Simulation summary

## CsVN2 (Cmce)
DFT (r2SCAN) results
cell volume per atom: 20.6 Å^3/atom

## Cr2F5 (dichromium pentafluoride) (No. 15)
r2SCAN+rVV10 results
cell volume per atom: 12.4 Å^3/atom
expt.: volume 12.85 Å³/atom (diffraction)

## Ir2B3 (iridium boride) (No. 194), treated as non-magnetic
DFT (r2SCAN) results
cell volume per atom: 10.2 Å^3/atom

## Li-Sc compound Li2Sc (No. 191)
DFT (PBE) results
cell volume per atom: 21.3 Å^3/atom